formula	symmetry	case	expt.	theory	volume per atom [Å³ per atom]
Ni$_3$Cd$_3$Te$_4$	Pm, #6	-0.8% isotropic strain within the (010) plane	-	PET-OMat-S (machine-learned potential)	23.7
Pr7Fe4InGe12	P4/m	-	-	DFT (PBE)	20.9
GeBi$_2$Te$_4$	R3m, #160	-1.5% isotropic strain within the (0001) plane	unstrained GeBi2Te4 (R-3m): volume 29.61 Å³/atom (diffraction)	GFN1-xTB (tight binding)	28.2
Pb$_5$S$_4$Se	I4/mmm, #139	pressure: 6 GPa	-	DFT (LDA)	23.6
CrMoO$_6$	P2$_1$/m, #11	-	-	rev-vdW-DF2	12.3
Ti$_4$AlN$_3$ MAX phase	-	-	volume 11.33 Å³/atom (diffraction)	GFN1-xTB (tight binding)	10.2
ScBiO$_3$	Cc, #9	-	ScBiO3 (C2): volume 13.73 Å³/atom (diffraction)	MACE-MPA-0 (machine-learned potential)	14.3
LaIr$_3$Si$_2$	P6/mmm, #191	-	-	DFT (PBE)	17.0